{"compound": "rock-salt ScP", "space_group": "Fm-3m", "method": "r2SCAN", "density of states within about 0.2 eV of the Fermi level [states/eV per atom]": 0.103}
{"compound": "rock-salt TiN", "space_group": "Fm-3m, No. 225", "system": "-4.5% (001) biaxial strain, out-of-plane dimension fixed", "method": "revPBE", "density of states within about 0.2 eV of the Fermi level [states/eV per atom]": 0.382, "mean Fermi velocity [10⁵ m/s]": 7.572, "energy relative to the unstrained cell [meV/atom]": 97.76, "mean in-plane stress, positive in tension [GPa]": -40.64}
{"compound": "Re2AgGa", "space_group": "P4/mmm", "method": "PBE", "density of states within about 0.2 eV of the Fermi level [states/eV per atom]": 0.874, "mean Fermi velocity [10⁵ m/s]": 4.373}
{"compound": "hexagonal HfB₂", "method": "PBEsol", "density of states within about 0.2 eV of the Fermi level [states/eV per atom]": 0.094}
{"compound": "Re₂LuSiC", "space_group": "Cmcm, No. 63", "method": "PW91", "density of states within about 0.2 eV of the Fermi level [states/eV per atom]": 0.438}
{"compound": "NaSn2", "space_group": "I4/mmm", "method": "PW91", "density of states within about 0.2 eV of the Fermi level [states/eV per atom]": 0.484, "mean Fermi velocity [10⁵ m/s]": 8.255}
{"compound": "TaMoS₄", "space_group": "P-6m2, No. 187", "system": "same cell size and shape as MoReS₄", "method": "r2SCAN", "density of states within about 0.2 eV of the Fermi level [states/eV per atom]": 0.369}
{"compound": "MnB₂", "space_group": "P6/mmm, No. 191", "method": "PBE", "remark": "not the ground state", "density of states within about 0.2 eV of the Fermi level [states/eV per atom]": 0.316, "mean Fermi velocity [10⁵ m/s]": 4.815, "spin polarisation near the Fermi level [%]": 1.19, "largest spin moment on one atom [μB]": 1.721, "experiment": "ordered moment 2.6 μB (for Mn, by neutron diffraction)"}
{"compound": "anti-CdI2-type Ag₂F", "method": "rVV10", "density of states within about 0.2 eV of the Fermi level [states/eV per atom]": 0.121}
{"compound": "L21 Co₂MnGe", "method": "PBE", "density of states within about 0.2 eV of the Fermi level [states/eV per atom]": 0.327, "mean Fermi velocity [10⁵ m/s]": 5.080, "spin polarisation near the Fermi level [%]": 95.88, "largest spin moment on one atom [μB]": 3.058, "Drude plasma energy (mean over directions) [eV]": 4.512, "resistivity times mean free path, ρλ (mean over directions) [10⁻¹⁶ Ω m²]": 13.22, "experiment": "ordered moment 3.25 μB (for Mn, XMCD)"}
{"compound": "shandite-type Pb₂Rh₃S₂", "method": "r2SCAN", "density of states within about 0.2 eV of the Fermi level [states/eV per atom]": 0.507, "melting point [K]": 1149}
{"compound": "zinc-blende BiGa", "space_group": "F-43m, No. 216", "system": "-3% (110) biaxial strain, out-of-plane dimension fixed", "method": "PBEsol+SOC", "density of states within about 0.2 eV of the Fermi level [states/eV per atom]": 0.122}
{"compound": "Cr₂ZrHf₂N₅", "space_group": "I4/mmm, No. 139", "system": "same cell size and shape as Hf₂ZrTi₂N₅", "method": "rSCAN", "density of states within about 0.2 eV of the Fermi level [states/eV per atom]": 0.294, "spin polarisation near the Fermi level [%]": 22.40, "largest spin moment on one atom [μB]": 3.002}
{"compound": "delta-WN", "space_group": "P-6m2, No. 187", "method": "r2SCAN", "density of states within about 0.2 eV of the Fermi level [states/eV per atom]": 0.473, "mean Fermi velocity [10⁵ m/s]": 7.488}
{"compound": "Tl₂CaSi₂", "space_group": "P4mm, No. 99", "system": "ε_biax = -1% in the (110) plane", "method": "revPBE+D3(BJ)", "remark": "doubtful", "density of states within about 0.2 eV of the Fermi level [states/eV per atom]": 0.253}
{"compound": "beta-tin Ge", "space_group": "I4₁/amd, No. 141", "method": "PBEsol", "density of states within about 0.2 eV of the Fermi level [states/eV per atom]": 0.413, "mean Fermi velocity [10⁵ m/s]": 13.26}
{"compound": "Ge3Si2C", "space_group": "P3m1", "method": "LDA", "density of states within about 0.2 eV of the Fermi level [states/eV per atom]": 0.084}
{"compound": "C15 ZrMo2", "space_group": "Fd-3m", "system": "-0.8% uniaxial strain along [110]", "method": "r2SCAN+rVV10", "density of states within about 0.2 eV of the Fermi level [states/eV per atom]": 0.510}
{"compound": "MoSi₂C₃", "space_group": "Imm2, No. 44", "method": "PBE", "density of states within about 0.2 eV of the Fermi level [states/eV per atom]": 0.463}
{"compound": "AsTe", "space_group": "Fm-3m, No. 225", "method": "r2SCAN", "remark": "doubtful", "density of states within about 0.2 eV of the Fermi level [states/eV per atom]": 0.494, "mean Fermi velocity [10⁵ m/s]": 15.36}
{"compound": "Cr₂TiGe₆", "space_group": "C222, No. 21", "system": "ε_biax = -3% in the (001) plane", "method": "PBE", "remark": "doubtful", "density of states within about 0.2 eV of the Fermi level [states/eV per atom]": 0.326, "spin polarisation near the Fermi level [%]": -33.95}
{"compound": "CuMg₄Se₅", "space_group": "I4/mmm, No. 139", "system": "ε_biax = +1.5% in the (001) plane", "method": "PW91", "density of states within about 0.2 eV of the Fermi level [states/eV per atom]": 0.329}
{"compound": "Ti₄TaC₅", "space_group": "R-3m, No. 166", "system": "[0001] axis strained uniaxially by -1.5%", "method": "r2SCAN", "density of states within about 0.2 eV of the Fermi level [states/eV per atom]": 0.205, "energy relative to the unstrained cell [meV/atom]": 3.724, "uniaxial stress, positive in tension [GPa]": -7.315}
{"compound": "CoPdCuIn", "space_group": "F-43m", "method": "LDA", "remark": "doubtful", "density of states within about 0.2 eV of the Fermi level [states/eV per atom]": 1.075, "spin polarisation near the Fermi level [%]": -51.05, "largest spin moment on one atom [μB]": 0.652}
{"compound": "ordered Ta₀.₈Nb₀.₂C", "space_group": "R-3m, No. 166", "system": "[0001] axis strained uniaxially by -1%", "method": "LDA (VWN)", "density of states within about 0.2 eV of the Fermi level [states/eV per atom]": 0.357}
{"compound": "ordered Hf₀.₅Ti₀.₅WMo", "space_group": "Imm2, No. 44", "method": "PBEsol", "density of states within about 0.2 eV of the Fermi level [states/eV per atom]": 0.492}
{"compound": "Pt", "space_group": "Fm-3m", "method": "LDA+SOC", "density of states within about 0.2 eV of the Fermi level [states/eV per atom]": 1.583, "mean Fermi velocity [10⁵ m/s]": 4.069}
{"compound": "Pd₂Ge", "space_group": "P6₃/mmc, No. 194", "system": "under 12 GPa", "method": "revPBE", "density of states within about 0.2 eV of the Fermi level [states/eV per atom]": 0.480}
{"compound": "NbTaCN", "space_group": "P4/mmm, No. 123", "method": "r2SCAN", "density of states within about 0.2 eV of the Fermi level [states/eV per atom]": 0.383, "mean Fermi velocity [10⁵ m/s]": 8.928}
{"compound": "AuAl", "space_group": "R-3m, No. 166", "method": "PBE", "density of states within about 0.2 eV of the Fermi level [states/eV per atom]": 0.356}
{"compound": "NbFeBa₂O₆", "space_group": "P4/mmm, No. 123", "system": "initial space group Amm2", "method": "PBEsol", "density of states within about 0.2 eV of the Fermi level [states/eV per atom]": 0.262, "spin polarisation near the Fermi level [%]": -41.13, "largest spin moment on one atom [μB]": 3.254, "energy relative to the P4/mmm structure [meV/atom]": 0.00}
{"compound": "PtCoOSe", "space_group": "R3m", "system": "+2.25% uniaxial strain along [1-100]", "method": "PBEsol", "remark": "doubtful", "density of states within about 0.2 eV of the Fermi level [states/eV per atom]": 0.476}